Calculated properties

monoclinic Cd2ZnS2Se(010) surface (space group Cm), 8.0 Å film / revPBE / ionization energy: 5.77 eV
hexagonal diamond tin(0001) surface (space group P63/mmc), 3.9 Å film, hydrogen-capped / DFT (PBE) / ionization energy: 4.96 eV
monoclinic magnesium metagermanate(100) surface (space group C2/m), 18.5 Å film / DFT (PBEsol) / ionization energy: 7.92 eV
Al2TeSe, sheet / WC (remark: doubtful) / ionization energy: 5.21 eV
ZrSSe (space group P3m1), sheet, 3 layers / HSE06@PBE (remark: doubtful) / ionization energy: 6.09 eV
monoclinic ordered WS0.25Se1.75 (space group Cm), free-standing 2D crystal, 2 layers / SCAN (remark: doubtful) / ionization energy: 5.06 eV
zincblende gallium phosphide(110) surface, 3.9 Å film / DFT (PBEsol) / ionization energy: 5.57 eV; vs experiment: ionisation energy = 6.01 eV ((110) face)
Ga2TeSe (space group P3m1), sheet, 4 layers / HSE06@PBE (remark: doubtful) / ionization energy: 5.59 eV
BiI3-type ferric chloride, free-standing 2D crystal, 3 layers / DFT (LDA) (remark: not the ground state) / ionization energy: 7.07 eV
SnSi2C3 (space group Imm2), (100) surface, 9.7 Å film / DFT (PBE) / ionization energy: 5.11 eV
wurtzite aluminum phosphide(10-10) surface, 10.0 Å film / LAK / ionization energy: 6.11 eV
half-Heusler zirconium nickel tin(110) surface (space group F-43m), 4.3 Å film / DFT (LDA) / ionization energy: 4.39 eV
monoclinic BaLa2HfO6(001) surface (space group P21/c), 17.4 Å film / DFT (PBEsol) / ionization energy: 4.01 eV
monoclinic ordered Sn0.5Ge0.5Se0.5Te0.5 (space group Pm), free-standing 2D crystal, 2 layers / HSE06@PBE (remark: doubtful) / ionization energy: 4.22 eV
GeSiO4 (space group Pc), (010) surface, 14.3 Å film / WC / ionization energy: 7.88 eV
rhombohedral Li3AgPCl(11-20) surface (space group R3m), 7.1 Å film / DFT (PBEsol) / ionization energy: 4.44 eV
trigonal ordered Cs0.5Rb0.5Cl(10-10) surface (space group P-3m1), 16.0 Å film / DFT (PBE) / ionization energy: 6.25 eV
Ga3AlP2As2 (space group Cm), (010) surface, 7.9 Å film / HSE06@PBE / ionization energy: 5.65 eV
zirconium silicate, (001) slab, about 8 Å thick, with Se for the outermost O / DFT (PBE) / ionization energy: 4.72 eV
Mg3Zn2O5 (space group C2/m), (100) surface, 4.3 Å film / DFT (PBE) / ionization energy: 3.84 eV
B1 sodium chloride(001) surface, 14.0 Å film / DFT (PBE) / ionization energy: 6.71 eV; vs experiment: NaCl (Fm-3m): ionisation energy = 9 eV
monoclinic Na2CoGaO4(010) surface (space group C2/m), 7.3 Å film / r²SCAN+rVV10 / ionization energy: 3.82 eV
InAlN2 (space group P3m1), (11-20) surface, 5.0 Å film / PBE+D3 / ionization energy: 5.10 eV
Cd2SSe (space group P3m1), (11-20) surface, 4.2 Å film / DFT (PBEsol) / ionization energy: 6.02 eV